phenacite-type Ge3N4, neutral missing N atom (site 2 of 2), 28 atoms/cell / GGA-PBE / calculated widest gap near the Fermi level: 1.220 eV / calculated gap between filled and empty levels: 0.000 eV
Mn4V3TiB4 [Amm2] / SevenNet-l3i5 (machine-learned potential) / volume: 9.7 Å³ per atom
ordered Ge0.75Si0.25(11-20) [R3m], 7.9 Å layer with hydrogen surface passivation / GGA-PBEsol / calculated band gap: 1.11 eV
B2 AlNi [Pm-3m] / GGA-PBEsol / lattice constant a: 2.863 Å / density: 6.063 g/cm³ / mean distance to the nearest neighbour: 2.479 Å / shortest distance between two atoms: 2.479 Å [expt.: a = 2.88 Å, density 5.86 g/cm³]
CSi7 [R3] / GFN1-xTB (tight binding) / density of states within about 0.4 eV of the Fermi level: 0.218 states/eV per atom
TaSi [P63/mmc], (0001) surface, 9.8 Å film / DFT-LDA / mean distance to the nearest neighbour: 2.448 Å / distance between the film's outermost nuclei: 7.948 Å / shortest distance between two atoms: 2.407 Å
AuNa2 [I4/mcm], W substitutional on Na, sublattice concentration 1/16 / r2SCAN+D3(BJ)-ATM / substitution energy: 4.50 eV
chalcopyrite GaAgS2(110), 8.2 Å thick film / PET-MAD-S 1.6 (machine-learned potential) / surface energy: 0.46 J/m²
alpha-Ta2C [P-3m1], (10-10) surface, 16.1 Å film / GGA-PBE (remark: doubtful: it includes the strain energy of another functional's geometry) / surface energy: 3.64 J/m²
ordered Ga0.8Al0.2Sb(100) [Imm2], 6.6 Å thick film / GGA-PBE / surface energy: 0.50 J/m²
MoTiGe2Si2(100) [C2], 8.4 Å thick film / r²SCAN / work function: 4.43 eV
Pt2Mo-type Ni2V(001), 15.0 Å thick film / GGA-PBE / work function: 4.89 eV